* W2MoGe2Si4 [Cm], neutral point defect V(W) (next to 5 Ge and 5 Si), 27-atom host supercell: PBE mean outward relaxation of the nearest neighbours around the defect -0.051 Å, displacement d_max of the most displaced host atom 0.129 Å
* TaNb2C3 [Immm], (010)-oriented surface, film thickness 4.4 Å: r2SCAN mean density of states in a window of roughly ±0.2 eV centred on EF 0.364 states/eV per atom
* Mg2CuZnO4 [Pmmm]: PBEsol mean density of states in a window of roughly ±0.4 eV centred on EF 0.323 states/eV per atom
* 2H-WSSe [P6_3mc]: r2SCAN orientationally averaged effective hole mass (harmonic average) 0.713 m_0
* GaAl3As4 [Pm], neutral point defect V(Al) (site 3 of 6), 32 atoms per supercell, pure elements as reference: PBE formation energy 3.66 eV
* TaFe2 [P6_3/mmc]: PBEsol (remark: doubtful) a 4.697 Å, unit-cell edge length c 7.734 Å; vs measured: a = 4.81, c = 7.85 Å (hexagonal)
* antimony triselenide (Sb2Se3) [Pnma], two-dimensional (2D) nanosheet, 1 monolayer: PBE+D3(BJ) (remark: doubtful) orientationally averaged effective hole mass (harmonic average) 0.567 m_0
* Sc3AlIn2N6 [Cm]: PET-MAD-S 1.6+D3(BJ) (machine-learned potential) polycrystalline transverse sound velocity 4.798 km/s, Debye temperature (elastic) 709.4 K
* TaVH [Cm], (010)-oriented surface, film thickness 6.4 Å: WC mean density of states in a window of roughly ±0.2 eV centred on EF 0.909 states/eV per atom
* TiVO4 [Cmmm], (010)-oriented surface, film thickness 6.6 Å: vdW-DF2 (remark: doubtful: it includes the strain energy of another functional's geometry) surface energy γ 0.39 J/m²
* Fe2CoNi3 [C2]: PET-OMat-S (machine-learned potential) V/N 11.1 Å^3/atom
* FeOCl-type titanium nitride iodide: PBE+D3(BJ) a 3.503 Å, b lattice parameter 3.947 Å, unit-cell edge length c 8.860 Å; vs measured: a = 3.515, b = 3.941, c = 8.955 Å (diffraction, on the paper's own axes)
* TiCrH [Amm2], (110) surface, 8.7 Å film: PBE (remark: doubtful) mean density of states in a window of roughly ±0.2 eV centred on EF 0.860 states/eV per atom
* InGa4AlN6 [Cm], neutral point defect N(i), 36-atom host supercell: PBEsol net spin magnetisation per cell 1 μB, maximum spin magnetic moment on a single atom 0.397 μB
* TiSiC2 [R3m], point defect Sb(Si), 1 in every 7 substituted: HSE03 calculated largest gap near EF 1.744 eV, calculated E_LUMO − E_HOMO 0.000 eV
* HfGeTe4 [Cmc2_1], (110)-oriented surface, film thickness 11.5 Å: vdW-DF-cx electron affinity χ 4.25 eV
* tungsten trisulfide (WS3) [P4/ncc], two-dimensional (2D) nanosheet, number of layers: 2: HSE06@PBE calculated minimum vertical band gap 1.577 eV
* W2Mo2S7Te [P3m1], point defect Cl(S) (site 5 of 7), 1 in every 21 substituted: r2SCAN (remark: doubtful: it includes the strain energy of another functional's geometry) substitution energy E_sub 1.48 eV
* Y2O2Te [I4/mmm], (100) surface, 7.8 Å film: HSE06 electron affinity χ 1.93 eV
* rutile vanadium dioxide [P4_2/mnm], (100)-oriented surface, film thickness 4.6 Å: PBE mean density of states in a window of roughly ±0.2 eV centred on EF 0.414 states/eV per atom, degree of spin polarisation around EF 99.55 %, maximum spin magnetic moment on a single atom 1.039 μB
* 6H-ZnS [P63mc], Al substituting for Zn (site 2 of 3), 1 in 18: PBEsol (remark: doubtful) unit-cell edge length c 18.65 Å
* InGaAlAs3 [Imm2], (100) surface, 6.2 Å film: LDA (remark: doubtful: it includes the strain energy of another functional's geometry) surface energy γ 0.84 J/m²
* MgZnO2 [R-3m], (10-10)-oriented surface, film thickness 4.3 Å: PBE+D3(BJ) electron affinity χ 3.20 eV
* boron nitride (BN) [P-6m2], neutral point defect V(N) (site 2 of 2), supercell of 36 atoms, under boron-rich conditions: LDA (remark: doubtful: it includes the strain energy of another functional's geometry) formation energy 5.40 eV